Computed values

Formula; Space group; System; Functional; Remark; Result; measured
BaIr₂In₅; Immm, No. 71; (100) facet, film 10.9 angstroms in thickness; optPBE-vdW; -; E_vac − EF 3.97 eV; -
Mg₃La₄; Cmmm, No. 65; neutral Mg monovacancy (site 2 of 2), 28-atom cell, Mg-rich growth conditions; DFT (PBEsol); -; defect formation enthalpy ΔHf 0.96 eV; -
Rb₂CdF₂Cl₂; I4/mmm, No. 139; -; hybrid DFT (HSE06); -; "calculated direct band gap 5.554 eV; directional harmonic mean hole mass ⟨1/mh*⟩⁻¹ 3.759 mₑ"; -
inverse Heusler Fe₂CoSi; F4̄3m, No. 216; (110) facet, film 5.9 angstroms in thickness; DFT (PBEsol); -; E_vac − EF 4.91 eV; -
LaYTaNbO₈; C2, No. 5; -; DFT (r2SCAN); -; me* 3.14 mₑ; -
SnGeS₃; P2₁/c, No. 14; -; r2SCAN+rVV10; -; calculated direct band gap 1.872 eV; band gap 2.23 eV
ZrPtSe₄; C2/m, No. 12; 2D sheet, 1 ML; r2SCAN+rVV10+SOC; doubtful: it includes the strain energy of another functional's geometry; ΔEf -0.89 eV per atom; -
Sc₈Ru₆CoRh; Cmmm, No. 65; -; PET-OMat-S (machine-learned potential); -; atomic volume 16.4 Å³/atom; -
SrMg₄Y₃; P4/mmm, No. 123; Li on the Mg site, 1 in every 16 substituted; DFT (r2SCAN); -; "length of lattice vector a 5.527 angstrom; unit cell dimension c 7.757 angstrom; avg. dopant–NN distance (14 neighbors) 3.606 angstrom; relative change in mean atomic volume -0.119 %"; -
MgLa₂Ni₄Sb₃; P4̄m2, No. 115; neutral La monovacancy, periodic cell with 30 atoms; TM; -; electronic density of states near the Fermi level (within about 0.4 eV) 0.618 states/eV per atom; -
Heusler TiCo₂Al; -; -; hybrid DFT (HSE06); doubtful; "electronic density of states near the Fermi level (within about 0.4 eV) 0.276 states/eV per atom; maximum atom-resolved spin moment 1.124 μ_B"; ordered moment 0.35 μB (for Co)
HoFe₃BC; P6₃/mmc, No. 194; -; DFT (r2SCAN); -; atomic volume 10.7 Å³/atom; -
beta-YF3-type gadolinium fluoride; -; (010) facet, film 10.4 angstroms in thickness; TASK; -; maximum atom-resolved spin moment 6.756 μ_B; -
PdZn₅; P6̄2m, No. 189; (101̄0) facet, film 8.2 angstroms in thickness; DFT (r2SCAN); -; surface energy γ 1.03 J/m2; -
Pd₅Zn₆; C2/m, No. 12; -; DFT-LDA; -; electronic density of states near the Fermi level (within about 0.4 eV) 0.300 states/eV per atom; -
Nb₃IrPt₂; P4/mmm, No. 123; (110) facet, film 7.9 angstroms in thickness; DFT (r2SCAN); -; surface energy γ 2.69 J/m2; -
SrRuSb₂; P4/nmm, No. 129; (100) facet, film 4.4 angstroms in thickness; hybrid DFT (HSE06); doubtful: this k-mesh is coarse for a metal; VBM depth below vacuum 4.44 eV; -
NbWTe₄; Cm, No. 8; 2D sheet, 2L; DFT-LDA; -; E_vac − EF 5.27 eV; -
Ni₂Se₃; R3̄c, No. 167; (101̄1) facet, film 7.5 angstroms in thickness; r2SCAN+rVV10; -; electronic density of states near the Fermi level (within about 0.2 eV) 0.666 states/eV per atom; -
ordered Ta₀.₅Nb₀.₅C; P6̄m2, No. 187; Si on the C site (next to 3 Nb and 2 Ta), 1 in every 16 substituted; DFT (r2SCAN); doubtful; electronic density of states near the Fermi level (within about 0.4 eV) 0.364 states/eV per atom; -
AuZn₅; P6̄2m, No. 189; -; DFT (r2SCAN); -; "length of lattice vector a 4.790 angstrom; unit cell dimension c 4.380 angstrom; calculated density 9.994 g/cc; mean distance to the closest neighbouring atom 2.705 angstrom; minimum nearest-neighbour distance 2.699 angstrom"; -
CrRu3; Imm2; -; DFT (PBEsol); -; electronic density of states near the Fermi level (within about 0.4 eV) 0.957 states/eV per atom; -
manganese aluminum; Pm3̄m, No. 221; Sc on the Mn site, 1 in every 16 substituted; DFT (PBEsol); -; "electronic density of states near the Fermi level (within about 0.4 eV) 0.873 states/eV per atom; near-EF spin polarization -69.48 %; total spin magnetic moment of the cell 26.65 μ_B; maximum atom-resolved spin moment 2.478 μ_B"; -
Zr₂Mo₃Si₄; P2₁/c, No. 14; neutral Mo monovacancy (14-fold site), periodic cell with 36 atoms; hybrid DFT (HSE06); -; electronic density of states near the Fermi level (within about 0.4 eV) 0.408 states/eV per atom; -
YNi₄ZnSn₂; R3̄m, No. 166; (112̄0) facet, film 10.5 angstroms in thickness; SevenNet-0 (machine-learned potential); -; surface energy γ 1.03 J/m2; -
Cs₂LaLuS₄; P3̄m1, No. 164; neutral La monovacancy, periodic cell with 32 atoms; DFT (PBEsol); -; "total spin magnetic moment of the cell 2.983 μ_B; maximum atom-resolved spin moment 0.400 μ_B"; -
NaBeP; P6₃/mmc, No. 194; -; DD-RSH-CAM; -; "calculated maximum gap around the Fermi energy 2.360 eV; calculated HOMO-LUMO energy gap ΔEHL 2.360 eV"; -
zinc-blende CdS; F-43m; Gd substituting for Cd, 1 in 16; hybrid DFT (HSE06); -; "calculated maximum gap around the Fermi energy 2.077 eV; calculated HOMO-LUMO energy gap ΔEHL 0.000 eV"; undoped CdS (sphalerite, F-43m): band gap 2.4 eV
γ-Ge3N4; Fd-3m; Cl substituting for N, 12.5% Cl; DFT (r2SCAN); -; calculated HOMO-LUMO energy gap ΔEHL 0.000 eV; -
Zr₄Zn₂ON; Amm2, No. 38; -; DFT (PBEsol); -; ΔEf -1.30 eV per atom; -
YbNi2AsP; Fmm2; -; MACE-MPA-0 (machine-learned potential); -; B0 108 GPa; -
ZnSe; Pmmn; (010) surface, 12.3 Å film; hybrid DFT (HSE06); -; CBM depth below vacuum 3.60 eV; ZnSe (F-43m): electron affinity 4.09 eV (approximate value)